## rhombohedral Co2Sb3 (10-11) (space group R-3c, rhombohedral), 10.5 Å film
r2SCAN+rVV10 results
vacuum work function: 4.69 eV

## monoclinic Nb4MoSi3 (space group C2/c, monoclinic), Mo-site W, 1 in 4
N12 results
remark: doubtful: it includes the strain energy of another functional's geometry
substitution energy E_sub: 0.26 eV

## orthorhombic barium chromate (space group Cmcm, orthorhombic)
PBEsol results
cell volume per atom: 17.5 Å^3/atom
experimental value: BaCrO4 (Pnma): volume 15.38 Å³/atom (diffraction)

## Pb4SnSeTe4 (space group I4mm)
HSE06 results
formation energy per atom: -0.44 eV atom⁻¹